DFT results

Experimentally, GeS2 (I-42d) has a volume of 22.88 Å³/atom (diffraction). GeS2 (P42/nmc) was studied in PET-MAD-S 1.6+D3(BJ) (machine-learned potential), where its mean atomic volume equals 22.4 Å³ per atom. TiCdTeO6 (P312) was studied in DFT-PBEsol, where its Voigt–Reuss–Hill shear modulus equals 47.01 GPa, its modulus of elasticity (Hill average) equals 125.1 GPa, its C11 equals 255.2 GPa, its C12 equals 137.8 GPa and its C13 equals 70.57 GPa. Ga7P5As2 (R3m) was studied in PET-MAD-S 1.6 (machine-learned potential), where its mean atomic volume equals 20.9 Å³ per atom. Within hybrid DFT (HSE06), ordered W0.5Mo0.5O3 (R3m) (at 2 GPa) is found to have a calculated Eg of 3.39 eV. Within hybrid DFT (HSE06), Co2BaSb2 (Fmmm) is found to have a calculated Eg of 0.00 eV. Within HSEsol, In3Zr (I4/mmm) (ε_biax = -1.2% in the (001) plane) is found to have a mean atomic volume of 21.2 Å³ per atom. Ru2Pt (P-62m) (on the lattice of Ru2Ni) was studied in DFT (LDA), where its near-Fermi-level density of states (DOS, window half-width ≈ 0.2 eV) equals 0.989 states/eV per atom. ordered Ba0.75Sr0.25O (Pm-3m) (under +4.5% shear between [110] and [001]) was studied in HSE06+BSE, where its n at 589 nm including e–h interaction equals 2.075. IrCo3Nb4 (I4/mmm) (-3% axial strain in the [110] direction) was studied in hybrid DFT (HSE06) (remark: without LO-TO splitting), where its ω_max(Γ) equals 279 1/cm. Pt2PdSb2 (R-3m) (under uniaxial strain of +2% in the [1-100] direction, other dimensions fixed) was studied in PET-OMat-S (machine-learned potential) (remark: without LO-TO splitting), where its ω_max(Γ) equals 165 1/cm. ScTiCu4In2 (P4/mmm) was studied in hybrid DFT (HSE06), where its lowest Γ-point phonon frequency excluding acoustic modes (imaginary reported as negative) equals 60.00 1/cm. Ca3BSbO3 (P63/mmc) was studied in MACE-MPA-0+D3(BJ) (machine-learned potential), where its C44 equals 32.56 GPa, its Poisson's ratio (Voigt–Reuss–Hill average) equals 0.245, its polycrystalline longitudinal sound velocity equals 5.901 km s⁻¹, its speed of sound (shear waves, polycrystal) equals 3.429 km s⁻¹ and its Debye temperature from elastic wave velocities equals 434.7 K.